DFT results

Compound & Symmetry & Theory & Remark & Formation energy [eV/atom] & experiment \\
\hline
Ge$_5$SSe$_3$Te & I4mm & HSE & - & -0.11 & - \\
CdZn$_2$PbSe$_2$Te$_2$ & Cm & PET-OMat-S (machine-learned potential) & - & -0.46 & - \\
Mo$_4$Si$_2$CN & P-3m1 & HSE & doubtful: it includes the strain energy of another functional's geometry & -0.06 & - \\
Ga$_3$CuPt$_2$Mg$_3$ & P-62m & LDA & doubtful: it includes the strain energy of another functional's geometry & -0.53 & - \\
RhTiLiGe & F-43m & r²SCAN & - & -0.79 & - \\
Pt$_3$Mo & I4/mmm & SCAN+rVV10 & - & -0.37 & - \\
Sn$_2$CdMgP$_4$ & I-4 & BEEF-vdW & - & -0.22 & - \\
Ag$_5$Rh & P4/mmm & HSE & - & 0.10 & - \\
Ag4Zn & Immm & GGA-PBEsol & - & -0.02 & - \\
V$_4$As$_2$CN & P-3m1 & PET-OMAD-S (machine-learned potential) & - & -0.77 & - \\
Si$_4$GeSn$_3$ & Pmm2 & r²SCAN+SOC & - & 0.14 & - \\
In$_2$Zr & Fddd & r²SCAN & - & -0.17 & In2Zr (I41/amd): formation enthalpy = -114.6 kJ/mol (298 K, drop solution calorimetry in liquid aluminium) \\